First-principles data

## In6GaP3As4 (space group R3m)
PBE0 results
calculated smallest direct gap: 1.276 eV

## CdHg2ZnTe4 (space group P-4m2), +2% biaxial strain in the (110) plane, other dimensions held
evGW0@r2SCAN results
calculated smallest direct gap: 0.554 eV

## PbAg2SiS2Se2 (space group C2, monoclinic)
PBEsol0 results
calculated smallest direct gap: 2.451 eV

## AgKSe (space group P4/nmm, tetragonal), +3.6% shear strain between [001] and [110]
HSE06 results
calculated smallest direct gap: 1.365 eV
energy relative to the unstrained cell: 1.406 meV/atom
shear stress: 0.472 GPa

## Bi2AlBaLi (space group I-4m2, tetragonal)
r2SCAN+D3(BJ) results
calculated smallest direct gap: 0.241 eV

## Al2InN3 (space group P-3m1, trigonal), +1.6% uniaxial strain along [11-20], other dimensions held
HSE06 results
calculated smallest direct gap: 4.023 eV

## TiPbO3 (space group C2/m, monoclinic), on the lattice of PbHfO3
HSE06 results
calculated smallest direct gap: 3.711 eV

## Zr3N4 (space group R-3m), +0.8% biaxial strain in the (0001) plane
HSE06 results
calculated smallest direct gap: 2.017 eV
expt.: unstrained Zr3N4 (cubic (c-Zr3N4), I-43d): band gap = 1.6 eV

## AlZnPSe (space group R3m, rhombohedral), +1.6% biaxial strain in the (0001) plane
r2SCAN results
calculated smallest direct gap: 2.479 eV

## beta-GaSe (space group P63/mmc), +1.5% uniaxial strain along [1-100]
GLLB-SC results
calculated smallest direct gap: 1.609 eV
expt.: unstrained GaSe (P63/mmc): smallest direct gap = 1.97 eV (powder, diffuse reflectance)

## ordered PbS0.25Se0.75 (space group R3m, rhombohedral)
PBEsol results
calculated smallest direct gap: 1.099 eV

## high-pressure delta-V2O5, +3% shear strain between [001] and [010]
GW (G0W0 from HSE06) results
calculated smallest direct gap: 3.042 eV
expt.: unstrained V2O5 (Pmmn): smallest direct gap = 2.3 eV (powder, diffuse reflectance)